PBE gives AgF6TiTl2 [Fm-3m] (+1.5% (001) biaxial strain, out-of-plane dimension fixed) a mean distance to the nearest neighbour of 2.251 Å, a shortest distance from F to its first shell of neighbours of 1.912 Å and a longest distance from F to its first shell of neighbours of 1.914 Å.
PBEsol gives cubic antiperovskite Ca3OPb a density of 5.147 g/cm³, a mean distance to the nearest neighbour of 2.600 Å, a lattice constant a of 4.803 Å and a mean distance from the Ca site to its 2 nearest neighbours of 2.402 Å. When it is measured, a = 4.85 Å (single crystal, 295 K, single-crystal X-ray diffraction).
MACE-MPA-0 (machine-learned potential) predicts that HfIrSi4Ti2 [Pm] (-3% (001) biaxial strain) has an energy relative to the unstrained cell of 14.97 meV/atom and a mean in-plane stress, positive in tension of -5.219 GPa.
r2SCAN predicts that FeLaSi [P4/nmm] (under 10 GPa) has a density of states within about 0.2 eV of the Fermi level of 0.804 states/eV per atom.
PBE+D3(BJ) gives AlAs2Ga3P2 [Cm] (uniaxially strained by -0.75% along [001]) a calculated band gap of 1.27 eV.
r2SCAN predicts that BiCuOTe [P4/nmm] has a volume of 19.6 Å³ per atom.
PET-MAD-S 1.6 (machine-learned potential) predicts that ferroelectric LiTaO3 [R3c] has an elastic constant C44 of 91.53 GPa, a Poisson's ratio (Hill average) of 0.216, a longitudinal speed of sound in a polycrystal of 5.729 km/s, a transverse speed of sound in a polycrystal of 3.450 km/s and an elastic Debye temperature of 519.1 K. Measurements on it find a C44 of 96.8 GPa (single crystal, 298 K), a Poisson's ratio of 0.207 (trigonal, 298 K, Hill average of measured adiabatic single-crystal elastic constants), a longitudinal speed of sound of 6.19 km/s, a transverse speed of sound of 3.514 km/s (trigonal, 298 K, Hill average of measured adiabatic single-crystal elastic constants) and a Debye temperature of 452 K (single crystal, diffraction).
LAK gives Cl6LiPb2Rb [P4/mmm] an electron effective mass of 0.65 electron masses.